{"formula": "orthorhombic Ba2ErCu3O7", "sg": "Pmmm, orthorhombic", "xc": "r²SCAN", "resistivity times mean free path along worst axis [×10⁻¹⁶ Ω m²]": 316}
{"formula": "C17H16O2", "sg": "P21", "xc": "r2SCAN+rVV10", "nearest neighbours (H–O) [Å]": 0.98, "nearest neighbours (C–H) [Å]": 1.08, "nearest neighbours (C–O) [Å]": 1.22, "nearest neighbours (C–C) [Å]": 1.39}
{"formula": "orthorhombic Ag3Sn", "sg": "Cmcm, orthorhombic", "expt.": "Ag3Sn (Pmmn): formation enthalpy -18.8 kJ/mol, or -0.0486 eV per atom (extrapolated from measurements at 327 to 427 K, at 298 K, by electromotive force measurements)", "xc": "r²SCAN", "formation energy [eV/atom]": 0.0}
{"formula": "orthorhombic Ca2PuO6", "sg": "Pnnm, orthorhombic", "xc": "r²SCAN", "sizes of spin moments (with spin-orbit coupling, Pu) [μB]": 0.37}
{"formula": "hexagonal Hf6CuP2", "sg": "P-62m, hexagonal", "xc": "r²SCAN", "electrons per atom (filled shells, Hf 5d)": 3.1, "band centre from the Fermi level (filled shells, Hf 5d) [eV]": -2.00, "electrons per atom (filled shells, Cu 3d)": 9.5, "band centre from the Fermi level (filled shells, Cu 3d) [eV]": -4.09, "electrons per atom (filled shells, P 3p)": 3.7, "band centre from the Fermi level (filled shells, P 3p) [eV]": -4.17}
{"formula": "tetragonal MgMn(SeO4)2", "sg": "I-4m2, tetragonal", "xc": "r2SCAN+U", "nearest neighbours (Se–O) [Å]": 1.65, "nearest neighbours (Mg–O) [Å]": 2.19, "nearest neighbours (Mn–O) [Å]": 2.21}
{"formula": "orthorhombic BaNi2Ga3", "sg": "Cmcm, orthorhombic", "xc": "r²SCAN", "unscreened plasma energy of free electrons [eV]": 3.06, "least unscreened plasma energy over polarisations [eV]": 2.92, "lowest plasmon [eV]": 12.60, "sunlight absorbed by an opaque piece [%]": 45, "daylight through a 10 nm film [%]": 29, "width of hyperbolic range [eV]": 0.00}
{"formula": "orthorhombic PbSbO2Cl", "sg": "Cmcm, orthorhombic", "xc": "r²SCAN", "quadrupole coupling size (Cl) [MHz]": 1.31, "highest NQR line (Cl) [MHz]": 0.708}
{"formula": "hexagonal BaSrIn4", "sg": "P-6m2, hexagonal", "xc": "r²SCAN", "plasmonic quality −ε1/ε2 at 633 nm": 0.39, "sunlight absorbed by an opaque piece [%]": 39, "daylight through a 10 nm film [%]": 19, "width of hyperbolic range [eV]": 0.00, "mean interband ε2 from 800 to 2500 nm": 24}
{"formula": "orthorhombic YTaO2(TeO3)2", "sg": "Cmce, orthorhombic", "xc": "r²SCAN", "field gradient Vzz (Y) [×10²¹ V/m²]": 2.71, "field gradient's asymmetry (Y)": 0.41, "field gradient Vzz (Ta) [×10²¹ V/m²]": 27.5, "field gradient's asymmetry (Ta)": 0.13, "quadrupole coupling size (Ta) [MHz]": 2110, "highest NQR line (Ta) [MHz]": 451}
{"formula": "CsKNaSb", "sg": "P-3m1", "xc": "r2SCAN+rVV10", "distance to the next valence band [eV]": 0.00}
{"formula": "cubic La3GaN", "sg": "Pm-3m, cubic", "xc": "r2SCAN+rVV10", "permittivity at 633 nm (ε1)": -5.9, "permittivity at 633 nm (ε2)": 18}
{"formula": "orthorhombic Sc2Zr", "sg": "Cmcm, orthorhombic", "xc": "r²SCAN", "field gradient Vzz (Sc) [×10²¹ V/m²]": 2.18, "field gradient's asymmetry (Sc)": 0.29, "quadrupole coupling size (Sc) [MHz]": 11.6, "highest NQR line (Sc) [MHz]": 2.46, "field gradient Vzz (Zr) [×10²¹ V/m²]": 4.46, "field gradient's asymmetry (Zr)": 0.27}
{"formula": "monoclinic Tl2SrNb2O7", "sg": "C2/m, monoclinic", "xc": "r2SCAN+rVV10", "electrons per atom (filled shells, Tl 6s)": 1.8, "band centre from the valence band top (filled shells, Tl 6s) [eV]": -3.31, "electrons per atom (filled shells, Tl 6p)": 0.6, "band centre from the valence band top (filled shells, Tl 6p) [eV]": -3.48, "electrons per atom (filled shells, Nb 4d)": 2.5, "band centre from the valence band top (filled shells, Nb 4d) [eV]": -4.27}
{"formula": "trigonal Nb3TeBr4Cl3", "sg": "P3m1, trigonal", "xc": "r2SCAN+rVV10", "gap slope with pressure [meV/GPa]": 10.9, "calculated gap slope with log volume [eV]": -0.21, "calculated least direct gap slope with log volume [eV]": -0.21, "hydrostatic bulk modulus [GPa]": 19.4}
{"formula": "Nb3SeBr4Cl3", "sg": "P3m1", "xc": "r2SCAN+rVV10", "energy above hull [meV/atom]": 0.0, "cohesive energy [eV/atom]": 4.35, "density [g/cm³]": 4.81}
{"formula": "orthorhombic La2IrZn", "sg": "Amm2, orthorhombic", "xc": "r²SCAN", "formation energy [eV/atom]": -0.6}
{"formula": "tetragonal LaCu6Ge2", "sg": "P4/mmm, tetragonal", "xc": "r²SCAN", "mean Bader charge (La) [e]": 1.52, "mean Bader charge (Cu) [e]": -0.06, "mean Bader charge (Ge) [e]": -0.57}
{"formula": "tetragonal Ba2Au5Ge2", "sg": "P4/mmm, tetragonal", "xc": "r²SCAN", "formation energy [eV/atom]": -0.5}
{"formula": "trigonal SrCaCu2Zn2", "sg": "P-3m1, trigonal", "xc": "r²SCAN", "reflectance (450 nm) [%]": 70, "reflectance (550 nm) [%]": 68, "reflectance (633 nm) [%]": 67, "reflectance (650 nm) [%]": 68}
{"formula": "trigonal Hf3CN2", "sg": "P-3m1, trigonal", "xc": "r²SCAN", "plasma frequency [eV]": 7.48, "rms Fermi velocity [×10⁵ m/s]": 9.94, "resistivity times mean free path [×10⁻¹⁶ Ω m²]": 8.98, "lowest plasma frequency [eV]": 7.32, "highest plasma frequency [eV]": 7.57, "resistivity times mean free path along best axis [×10⁻¹⁶ Ω m²]": 8.83}
{"formula": "orthorhombic Ba8RhPdPt2", "sg": "Cmmm, orthorhombic", "xc": "r²SCAN", "plasma frequency [eV]": 1.91, "rms Fermi velocity [×10⁵ m/s]": 3.79, "resistivity times mean free path [×10⁻¹⁶ Ω m²]": 54.1, "lowest plasma frequency [eV]": 1.89, "highest plasma frequency [eV]": 1.95, "resistivity times mean free path along best axis [×10⁻¹⁶ Ω m²]": 49.0}
{"formula": "tetragonal La5Sn2Sb", "sg": "I4/mcm, tetragonal", "xc": "r²SCAN", "magnetisation [T]": 0.16, "spin polarisation at Fermi level [%]": 49}
{"formula": "trigonal W2TeSe3", "sg": "P3m1, trigonal", "xc": "r2SCAN+rVV10", "mean Bader basin volume (W) [Å³]": 14.9, "mean Bader basin volume (Te) [Å³]": 27.8, "mean Bader basin volume (Se) [Å³]": 24.5}